intermetallic Y3Pd2Au3 in P4/mmm
functional: r2SCAN+rVV10
bulk modulus: 110 GPa

ZnAs in Pbca
functional: Boltzmann equation in the hybrid HSE06
relative coherence contribution to the lattice thermal conductivity at 300 K (BTE, HSE06): 6.43 %
max-to-min anisotropy ratio of the phonon thermal conductivity at 300 K from HSE06 BTE calculations: 1.21
HSE06-BTE phonon thermal conductivity at 300 K, minimised over all directions: 2.86 W/(m·K)
mean frequency-normalised phonon linewidth at 300 K from HSE06 Boltzmann transport: 3.60 %
Tr(κph)/3 at 300 K at the HSE06 level: 3.2 W/(m·K)
measured: thermal conductivity = 2 W/(m K) (295 K, total conductivity measured at 2-400 K)

skutterudite IrP3 in Im-3
functional: r²SCAN
average volume per atom: 16.3 Å³/atom

ZnAlSbSe in R3m
functional: r2SCAN+rVV10
largest eigenvalue of κ_lat (r2SCAN, phonon BTE, T = 300 K): 9.97 W/(m·K)

barium indium phosphide Ba3In2P4 in C2/c
functional: strained cells' levels (r2SCAN, without spin-orbit coupling)
deformation potential constant E1 for electrons: 2.0 eV

MgAl2O4 spinel in Fd-3m, temperature: 300
functional: Boltzmann equation in PBEsol
directionally averaged lattice thermal conductivity κl at 300 K from the phonon BTE with PBEsol force constants: 33.19 W/(m·K)
PBEsol Boltzmann-transport lattice thermal conductivity κl along the lowest-κ direction at 300 K: 33.19 W/(m·K)
ratio of highest to lowest directional lattice thermal conductivity at 300 K from the Boltzmann transport equation with PBEsol: 1.00
mean relative phonon linewidth at 300 K (BTE, PBEsol): 0.80 %
relative contribution of phonon coherences to the lattice thermal conductivity at 300 K (BTE, PBEsol): 3.55 %
measured: thermal conductivity = 15.1 W/(m K) (spinel, ceramic)

Cs2AgSbBr6 double perovskite in Fm-3m
functional: r2SCAN+rVV10, without spin-orbit coupling, over all directions
CBM effective mass: 0.28 m0

orthorhombic MgGeN2 in Pna21
functional: r2SCAN+rVV10
ΔEf: -0.79 eV per atom

Mg2GaSbO6 in R3, temperature: 300, grain: 20
functional: r²SCAN
c-axis κ_lat at 300 K from first-principles Boltzmann transport (r²SCAN): 10.30 W/(m·K)

intermetallic ScTiNi2Sn2 in R3m
functional: r²SCAN
intermediate principal plasma energy normalized to the largest: 1
solar absorption efficiency of a flat surface: 53 %
visible light transmission (VLT) at 10 nm film thickness: 21 %
plasmonic FOM (−Re ε/Im ε) at 633 nm: 0.00
R at 633 nm: 51 %
633 nm reflectivity contrast between light polarizations: 2 points

chalcopyrite MgSiAs2
functional: a model fitted to full electron-phonon transport (PBEsol, on bands fitted to HSE06's)
optimized power factor S²σ for electron doping (directional mean, model calibrated on full matrix elements): 12 μW/(cm K²)

Mg2Al2S5 in P-3m1
functional: rev-vdW-DF2
magnetic moment per atom: 0.00 Bohr magnetons per atom

Ga2TeS2 in I41md
functional: AMSET without the carriers' screening of phonons (r2SCAN's bands fitted to HSE06's, with spin-orbit coupling)
AMSET-calculated electron mobility μe at 600 K: 31 cm²/Vs
(S²σ)_max (n-type, T = 600 K, AMSET): 18.8 μW/(cm K²)
AMSET thermopower at n = 10¹⁹ cm⁻³ and T = 600 K: -406 uV/K
maximum n-type thermoelectric figure of merit at 600 K for an assumed κL: 0.75
electron drift mobility along the second-best axis at T = 600 K from AMSET: 29 cm²/Vs
electron POP scattering rate at 600 K (undoped crystal): 116.5 per ps

palladium telluride Pd3Te2 in Cmcm
functional: r²SCAN
modulus of rigidity (G): 28 GPa
Young's modulus of elasticity: 77 GPa

InSb3S6 in R3m
functional: r2SCAN+rVV10
magnetic moment per atom: 0.00 Bohr magnetons per atom

lithium magnesium fluoride Li2MgF4 in Pbam
functional: r2SCAN+rVV10
ΔEf: -3.45 eV per atom

ordered Mg0.2Hg0.8Te in I-4m2
functional: r²SCAN
ΔEf: -0.37 eV per atom

BaAu2GeS4 in I222
functional: r2SCAN+rVV10
computed band gap: 1.00 eV

thallium iridium chloride Tl3IrCl6 in P21/c
functional: G0W0@r2SCAN
onset energy of fast electron-initiated impact ionization (G0W0): 8.01 eV
one-shot GW band gap adopted for the impact-ionization rate calculation: 3.22 eV
G0W0 onset of fast hole-initiated impact ionisation: 6.3 eV
electron lifetime τ(Ec + 15 eV) from G_0W_0: 0.98 fs

ScHfRh2 in Fm-3m
functional: r2SCAN, intrinsic part, bands filled at 300 K
collinear spin Hall conductivity from r2SCAN with spins parallel to the spin current: 0 ħ/e S/cm
r2SCAN SHC: 210 ħ/e S/cm

iron aluminum germanide Fe6AlGe in P4/mmm, (100) face
functional: r²SCAN
surface energy σ: 2.08 J/m2

mullite-type Bi2Fe4O9, gap: own, wavelength: 413, thickness: 200
functional: r2SCAN+U with independent particles and r2SCAN+U's gap, at long wavelengths
index of refraction n(λ → ∞) at the independent-particle level: 2.31
long-wavelength birefringence in the independent-particle approximation: 0.058

Sc4GeTe4 in C2/m
functional: r2SCAN+rVV10
phonon mean free path at 50% cumulative lattice thermal conductivity at 300 K (BTE, r2SCAN): 61.0 nm
four-phonon (4ph) share of scattering among the phonons responsible for heat transport at 300 K from the Peierls–Boltzmann equation in r2SCAN: 4.6 %

copper chromium oxide CuCr2O4 in I41/amd
functional: Boltzmann equation in r2SCAN+U
coherence fraction κC/κL at 300 K (r2SCAN+U, BTE): 7.34 %
mean relative phonon linewidth at 300 K (BTE, r2SCAN+U): 2.49 %